## CdSb-type zinc monoarsenide(001) slab, 3.8 Å thick layer
HSE06@PBE results
calculated band gap: 1.6 eV
expt.: bulk ZnAs (Pbca): band gap = 0.9 eV (diffuse reflectance)

## Si in R-3m, neutral Si interstitial, under +1% of biaxial strain in the (111) plane, 32-atom cell, from the pure elements
CHGNet 0.3.0 (machine-learned potential) results
formation energy: 1.9 eV